Calculated properties

r2SCAN run on cubic PtTiMo₆ (Pm3̄) finished: calculated VBM–CBM gap = 0.0 eV
WC run on ScMg2Se3F (P-6m2), +3% biaxial strain in the (0001) plane, other dimensions held finished: calculated VBM–CBM gap = 1.6 eV
PBE0@PBE run on rhombohedral Nb₂LiNaO₆ (R3) finished: calculated VBM–CBM gap = 5.9 eV
PBE run on trigonal Sn₈C₇Ge (P3m1), (0001) in-plane biaxial strain of +0.8% finished: calculated VBM–CBM gap = 0.0 eV
PBEsol run on tetragonal GaCo₃Fe₂ (P4/mmm), (100) in-plane biaxial strain of -1.5% finished: calculated VBM–CBM gap = 0.0 eV
PBE+D3(BJ) run on CuAlCl4 (P2/m) finished: calculated VBM–CBM gap = 1.7 eV; vs experiment: CuAlCl4 (P-42c): optical gap 4.3 eV (powder, diffuse reflectance edge)
HSE06@PBE run on monoclinic Sn₂Ge₂Se₃Te (Pm) finished: calculated VBM–CBM gap = 1.0 eV
HSE06@PBE run on trigonal GaInN₂ (P3m1), (0001) in-plane biaxial strain of -1.2% finished: calculated VBM–CBM gap = 1.2 eV; vs experiment: In0.5Ga0.5N (alloy, wurtzite, P63mc): band gap 1.75 eV (film, 295 K, optical absorption)
LDA+SOC run on γ-CuBr, (001) in-plane biaxial strain of +3% finished: calculated VBM–CBM gap = 0.3 eV; vs experiment: unstrained CuBr (cubic (Td), F-43m): band gap 3.08 eV (single crystal, direct)
PBE+D3(BJ) run on tetragonal SnCuO₂ (P4mm), +3% strain applied along the [100] axis finished: calculated VBM–CBM gap = 0.0 eV
LAK run on beta-PdBi, +1.5% strain applied along the [100] axis finished: calculated VBM–CBM gap = 0.0 eV; vs experiment: unstrained PdBi (orthorhombic, Cmc21): band gap 0 eV (a metal, no gap)
PBEsol run on cubic BAs (F-43m), -2.4% biaxial strain in the (001) plane, other dimensions held finished: calculated VBM–CBM gap = 0.8 eV; vs experiment: unstrained BAs (zincblende, F-43m): band gap 1.83 eV (single crystal, UV-Vis transmission)
HSE06 run on orthorhombic GeHf₃O₈ (Pmmm) finished: calculated VBM–CBM gap = 3.3 eV
r²SCAN0 run on tetragonal TaYO₄ (P4̄m2) finished: calculated VBM–CBM gap = 5.0 eV; vs experiment: TaYO4 (phase not stated): optical gap 5.0 eV (luminescence excitation spectrum)
PBE run on trigonal GaAgCaSb₂ (P3m1), (101̄0) in-plane biaxial strain of +1% finished: calculated VBM–CBM gap = 0.0 eV
r2SCAN run on ZrSi7C8 (Pm) finished: calculated VBM–CBM gap = 1.7 eV
PBE+D3(BJ) run on monoclinic PtZrS₄ (P2/m), ε = +3% along [010], all other strain components zero finished: calculated VBM–CBM gap = 0.5 eV
PBE run on FeAl2 (Pmmm) finished: calculated VBM–CBM gap = 0.0 eV
PBE run on orthorhombic SnGeO₄ (Pmn2₁) finished: calculated VBM–CBM gap = 0.7 eV
GW (G₀W₀@PBE) run on monoclinic PtSnS₄ (C2/m), (001) in-plane biaxial strain of +3% finished: calculated VBM–CBM gap = 1.4 eV
PBEsol run on rhombohedral Pt₂LaSi (R3̄m), +2% strain applied along the [112̄0] axis finished: calculated VBM–CBM gap = 0.0 eV
GW (G₀W₀@PBE) run on tetragonal PbClBr (P4/nmm) finished: calculated VBM–CBM gap = 3.8 eV
HSE06@PBE run on monoclinic Si₃Ge₃N₈ (Pm), shear strain of +3% between the [100] and [010] directions finished: calculated VBM–CBM gap = 4.6 eV
optB88-vdW run on Ti3HfCN3 (R3m), +2% biaxial strain in the (0001) plane, other dimensions held finished: calculated VBM–CBM gap = 0.0 eV
r²SCAN+rVV10 run on hexagonal MoW₃S₈ (P6̄m2), at a pressure of 8 GPa finished: calculated VBM–CBM gap = 0.5 eV; vs experiment: Mo0.25W0.75S2 (alloy, P63/mmc): optical gap 1.9 eV (1 layer, reflectance contrast at room temperature)
PBE run on orthorhombic VMo₂WS₈ (Imm2) finished: calculated VBM–CBM gap = 0.0 eV
optB86b-vdW run on monoclinic Bi₄Se₃Te₃ (C2) finished: calculated VBM–CBM gap = 0.4 eV
SCAN run on rhombohedral Ni₂CoRu₂Si₁₀ (R3m), at a pressure of 12 GPa finished: calculated VBM–CBM gap = 0.0 eV
HSE06@PBE run on trigonal Al₂PAs (P3m1), (0001) in-plane biaxial strain of +1% finished: calculated VBM–CBM gap = 2.4 eV
LDA+SOC run on cubic AlNb₆Sb (Pm3̄) finished: calculated VBM–CBM gap = 0.0 eV
HSE06 run on tetragonal TiCu₂Cs₂Se₄ (P4₂/mcm) finished: calculated VBM–CBM gap = 2.2 eV
PBE run on 2H-WSe₂ (P6₃/mmc) finished: calculated VBM–CBM gap = 0.9 eV; vs experiment: band gap 1.2 eV (2H, bulk, indirect)